Simulation summary

r2SCAN predicts that PtCu (Pm-3m) has an electronic DOS in a window of about ±0.2 eV centered on the Fermi energy of 1.202 states/eV per atom and a mean Fermi speed of 3.036 10⁵ m/s. TPSS gives Ta4Ru3 (P6/mmm) an electronic DOS in a window of about ±0.2 eV centered on the Fermi energy of 1.516 states/eV per atom. PBE0-1/3 gives indium(III) oxide (Pbcn) (+1.5% (010) biaxial strain) (remark: without LO-TO splitting) a top zone-centre optical mode of 624 cm⁻¹. Experiment gives unstrained In2O3 (cubic bixbyite, Ia-3) a highest zone-centre phonon of 636.2 cm⁻¹ (single crystal, 10 K, Raman spectroscopy). PBEsol gives Sn2Ge3S2Se3 (R3m) (at 0.5 gigapascals) a unit-cell parameter a of 3.950 angstrom, a lattice parameter c of 49.46 angstrom, a mass per unit volume of 5.638 g/cm^3 and a mean nearest-neighbor separation of 2.725 angstrom. MACE-MPA-0 (machine-learned potential) predicts that La2NbAsO8 (I-4m2) (+2% (100) biaxial strain) has an E_strain of 9.386 meV/atom and a mean in-plane stress σ_∥ (positive = tensile) of 4.403 GPa. N12 predicts that MgZn8 (I4/mmm) has an electronic DOS in a window of about ±0.2 eV centered on the Fermi energy of 0.288 states/eV per atom. r2SCAN predicts that HfVSi (P4/nmm) has a mean atomic volume of 16 A^3/atom. PBEsol gives Cs2BaCd2Se4 (C2/m) (under uniaxial strain of +1.2% in the [100] direction) a total (electronic + ionic) dielectric constant of 11. r2SCAN predicts that ordered Sn0.25Ge0.75O2 (Cmmm) has a Hill shear modulus of 131.8 GPa, an E_VRH of 333.9 GPa, a Hill-averaged Poisson ratio of 0.266, a longitudinal wave speed c_L in a polycrystal of 8.032 km s⁻¹ and a transverse wave speed c_T in a polycrystalline solid of 4.533 km s⁻¹. HSE06 predicts that α-lead monoxide (under uniaxial strain of +1.6% in the [100] direction) has a computed minimum direct energy gap of 3.288 eV. Experiment gives unstrained PbO (P4/nmm) a smallest direct gap of 2.84 eV (300 K, optical absorption). SevenNet-l3i5 (machine-learned potential) gives Cs2NaZnF6 (Fm-3m) (at 4 gigapascals) a lowest ω_opt(Γ) (< 0 if imaginary) of 71.01 cm⁻¹. r2SCAN gives In3BN3P (P3m1) a lowest ω_opt(Γ) (< 0 if imaginary) of 59.41 cm⁻¹. r2SCAN predicts that otavite (cadmium carbonate) (R-3c) (at 4.5 gigapascals) (remark: without LO-TO splitting) has a top zone-centre optical mode of 1431 cm⁻¹. In the lab, CdCO3 (R-3c) at ambient pressure shows a highest zone-centre phonon of 1393 cm⁻¹ (powder, Raman at ambient conditions). r2SCAN predicts that Sc6As3Te2Se (C2/m) has an avg. distance from Se to its 6 NNs of 2.860 angstrom and an avg. distance from Te to its 6 NNs of 2.959 angstrom. WC predicts that B1 magnesium sulphide has a computed minimum direct energy gap of 3.615 eV. PET-OMat-S (machine-learned potential) predicts that MgNiCuSn (F-43m) has a mean atomic volume of 15 A^3/atom. LDA predicts that Co2Sn3Pb (Fmm2) (remark: doubtful: the cell and its end members may not have kept one structure) has an excess enthalpy over a mechanical mixture of I4/mcm CoSn2 and I4/mcm CoPb2 of 11.14 meV/atom. r2SCAN gives Sr3Sn2O7 (Cmmm) a mass per unit volume of 5.856 g/cm^3, a mean nearest-neighbor separation of 2.202 angstrom, a unit-cell parameter a of 4.094 angstrom, a cell parameter along the b axis of 21.32 angstrom, a lattice parameter c of 3.979 angstrom and an average distance from the Sr site to its first coordination shell of 2.818 angstrom. HSE06 gives ScGaAlN3 (I4mm) (+4.5% biaxial strain in (110), no Poisson relaxation) a mean nearest-neighbor separation of 2.063 angstrom, a shortest bond length from Sc to its first coordination sphere of 2.160 angstrom and a first-shell Sc bond distance (max.) of 2.319 angstrom. r2SCAN predicts that Ga2S2Te (I4_1md) (+1.5% biaxial strain in (110), no Poisson relaxation) has an E_strain of 2.500 meV/atom and a mean in-plane stress σ_∥ (positive = tensile) of 0.997 GPa. WC predicts that SrCd2Sn2 (I4/mmm) (on the lattice of SrCd2Ge2) has an electronic DOS in a window of about ±0.2 eV centered on the Fermi energy of 0.395 states/eV per atom. PBEsol predicts that PtNiGe2 (Pmc2_1) has an electron-phonon resistivity at 300 K of 19 μΩ cm. HSE06 predicts that Mg5CdPt4Au2 (I4/mmm) has a mean atomic volume of 16 A^3/atom. PET-OMat-S (machine-learned potential) predicts that In2Ga2TiN5 (R3m) has a lowest ω_opt(Γ) (< 0 if imaginary) of 54.75 cm⁻¹.